C15 V2Zr | DFT (PBEsol) | volume: 15.9 Å^3/atom [lab value: volume 17.09 Å³/atom (diffraction)]
CoFeGe2Y (I-4m2, No. 119) | PET-OMat-S (machine-learned potential) | volume: 16.0 Å^3/atom
Cu4GdSc (Pmma, No. 51), 1/1 SL | r2SCAN meta-GGA | volume: 16.6 Å^3/atom
Cd2IrSn2 (Aea2, No. 41), 1/1 SL | r2SCAN meta-GGA | volume: 23.3 Å^3/atom
InCl (Fm-3m) | HISS | volume: 33.0 Å^3/atom [lab value: InCl (P213): volume 29.56 Å³/atom (diffraction)]
AlCaPdSi (R3m, No. 160) | r2SCAN meta-GGA | volume: 20.5 Å^3/atom
GeSi2Sn (P-4m2, No. 115), 3/3 SL | GFN1-xTB (tight binding) | volume: 25.1 Å^3/atom
SeTe2Ti3 (R32, No. 155) | r2SCAN meta-GGA | volume: 19.9 Å^3/atom